compound	symmetry	system	method	remark	result	measured
Ti2W2CN	Imm2	-	MACE-MPA-0 (machine-learned potential)	doubtful: it relaxed to a cell whose proportions differ from the given one's by over 8%; without LO-TO splitting	ω_max(Γ) 611 cm⁻¹	-
Ba3Ti2O7	Fmm2	ε_[010] = -1.5%, uniaxial	r²SCAN	-	longest Ba–neighbour distance in the first coordination sphere 2.981 Å; mean transverse normal strain 0.609 %	-
YScS2	Cm	-	SCAN	-	density of states N(E) averaged over approximately EF ± 0.4 eV 0.319 states/eV per atom	-
KSnFI2	P21/m	+3% biaxial strain in the (001) plane, other dimensions held	HSE06+D3(BJ)	without LO-TO splitting	ω_max(Γ) 414 cm⁻¹	-
Sr2Al3Ge	R-3m	-	HSE12s	-	density of states N(E) averaged over approximately EF ± 0.2 eV 0.344 states/eV per atom	-
Ga2AlN2P	P3m1	+1% biaxial strain in the (11-20) plane	r²SCAN	-	(11-20) out-of-plane strain -0.609 %	-
Mg2Zn5Te7	R3m	-	r²SCAN	-	effective mass of electrons 0.14 m_0	-
half-Heusler MgPtSn	-	-	PBEsol	-	formation energy from the elements -0.68 eV/atom	-
SrCuSi	P4/nmm	-	HSE06	-	density of states N(E) averaged over approximately EF ± 0.2 eV 0.373 states/eV per atom	-
CaMg3SnN4	Cm	-	HSE06	-	calculated VBM–CBM gap 1.99 eV	-
VWAuPt	Pmmm	-	PBEsol	-	density of states N(E) averaged over approximately EF ± 0.2 eV 0.884 states/eV per atom; mean Fermi speed 3.302 10⁵ m/s; VRH shear modulus G 118.6 GPa; VRH-averaged elastic modulus E 309.7 GPa; direction-averaged ωp 5.157 eV; ⟨ρλ⟩ (orientational average) 8.331 10⁻¹⁶ Ω m²	-
NaAg3HfS4	P-43m	shear strain of +3.38% between the [001] and [110] directions	AM05	-	calculated minimum direct band gap 1.766 eV	-
anatase (titania)	-	-2% (100) biaxial strain	r²SCAN	without LO-TO splitting	ω_max(Γ) 684 cm⁻¹	unstrained TiO2 (anatase, I41/amd): highest zone-centre phonon 639 cm⁻¹ (powder, Raman)
CaY2Ag2Au	I4mm	-	PBEsol	-	formation energy from the elements -0.51 eV/atom	-
BaPd2P2	I4/mmm	-	MS1	-	formation energy from the elements -0.76 eV/atom	-
B19 TiPd	Pmma	-	r²SCAN	without LO-TO splitting	ω_max(Γ) 244 cm⁻¹	-
CsTaOBrCl3	P1	-	PBEsol	doubtful: it includes the strain energy of another functional's geometry	formation energy from the elements -1.93 eV/atom	-
Cd4S3Se	I4/mmm	-	LDA	-	calculated VBM–CBM gap 0.00 eV	-
LaRu2Al2B	P4/mmm	-	BEEF-vdW	-	average volume per atom 17.0 Å^3/atom	volume 16.73 Å³/atom (295 K, diffraction)
MnPt8	I4/mmm	shear strain of +6.75% between the [100] and [001] directions	vdW-DF-cx	-	density of states N(E) averaged over approximately EF ± 0.2 eV 1.205 states/eV per atom; degree of spin polarisation around EF 24.22 %; highest spin magnetic moment among all atomic sites 3.715 μ_B	-
Mg2Sc2Cu	I4/mmm	ε_[100] = -0.5%, uniaxial	SevenNet-0 (machine-learned potential)	-	lowest zone-center optical phonon frequency (negative if imaginary) 94.60 cm⁻¹	-
lead hafnate (PbHfO3)	C2/m	-	HISS	-	average volume per atom 15.1 Å^3/atom	PbHfO3 (Pbam): volume 14.10 Å³/atom (100 K, diffraction)
Sr3MgO	Pm-3m	-	PET-OMAD-S (machine-learned potential)	-	VRH shear modulus G 15.45 GPa; VRH-averaged elastic modulus E 40.73 GPa; C11 45.23 GPa; C12 33.26 GPa; C44 28.55 GPa; Voigt-Reuss-Hill Poisson ratio ν_VRH 0.318	-
NaGeNO	Pmmn	-	mTASK	-	harmonic mean of the directional hole effective masses 0.687 m_0	-